HfV2CN2 (I4mm) was studied in MACE-MPA-0 (machine-learned potential), where its GH equals 135.3 GPa, its VRH Young's modulus equals 346.1 GPa, its elastic stiffness constant C11 equals 498.0 GPa, its elastic stiffness constant C12 equals 228.4 GPa, its elastic stiffness constant C13 equals 129.1 GPa and its elastic stiffness constant C33 equals 411.4 GPa.
GaP (P42/mnm) was studied in DFT-LDA, where its volume equals 20.8 A^3/atom. Measurements on GaP (F-43m) find a volume of 20.24 Å³/atom (diffraction).
Within rev-vdW-DF2, Janus SnSSe (under uniaxial strain of +2% in the [11-20] direction) is found to have a strain energy Es of 2.805 meV atom⁻¹ and an applied uniaxial stress (σ > 0 for tension) of 1.786 GPa.
Within GGA-PBEsol, Ra2MgSeO6 (Fm-3m) is found to have an average electron effective mass of 0.22 m₀.